Calculated properties

Compound, Space group, Case, observed, Method, Result
PaTlOBr₄, #12, -, -, rev-vdW-DF2, net moment 0.00 μB per atom
Li5Nd3C2, P4/mmm, compare: mixture, -, RPBE against the same mixture, energy in RPBE above the mixture of its competing phases 20 meV per atom
AlZnRhNi, #216, -, -, DFT (r2SCAN), density 8.42 g/cm³; energy above competing phases 66 meV/atom; cohesive energy 4.43 eV/atom; states at Fermi level 0.45 per eV per atom
B₂O₂S, #146, -, -, DFT-PBE, energy of formation -1.72 eV per atom
Ni₃MgCuO₅, #12, -, -, DFT (r2SCAN), computed least direct gap 1.03 eV
ZrHfO₂S₂, #99, -, -, hybrid DFT (HSE06), computed least direct gap 1.77 eV
AgInS2, I-4m2, -, AgInS2 (R-3m): volume 19.76 Å³/atom (diffraction), DFT-PBE, volume 52.9 Å³ per atom
BiPbPd₃S₂, #166, -, -, DFT (r2SCAN), density 8.96 g/cm³; energy above competing phases 30 meV/atom; cohesive energy 3.75 eV/atom; states at Fermi level 0.35 per eV per atom
NiMn8Cl18, P-3m1, -, -, r2SCAN+U, net moment 1.41 μB per atom
HfNTe, #129, -, -, r2SCAN+rVV10, energy of formation -1.23 eV per atom
TiLiTe₂, #164, -, -, DFT (r2SCAN), energy of formation -0.98 eV per atom
CuMnTe₂O₆, #14, -, -, DFT (r2SCAN), net moment 0.00 μB per atom
Pd₂Se₃Cl, #2, -, -, hybrid DFT (HSE06), computed least direct gap 1.57 eV
CsFeGeO4, Cc, -, -, DFT (r2SCAN), largest atomic moment 3.52 μB; magnetisation 0.00 T; lead of parallel spins over the best other order -305 meV per magnetic atom
K₃OF, #148, -, -, DFT (r2SCAN), net moment 0.00 μB per atom
SnAuLa, #189, no spin, -, DFT (r2SCAN), density 9.70 g/cm³; cohesive energy 4.37 eV/atom; states at Fermi level 0.51 per eV per atom